Simulation summary

With PBEsol+SOC, we obtain for NiWO4 [No. 13] (+3% biaxial strain in the (100) plane) (remark: not the ground state) a largest spin moment on one atom of 1.551 μB and a largest orbital moment on one atom, in size of 0.167 μB. As measured, unstrained NiWO4 (P2/c) has an ordered moment of 2.25 μB (single crystal, for Ni, single-crystal neutron diffraction).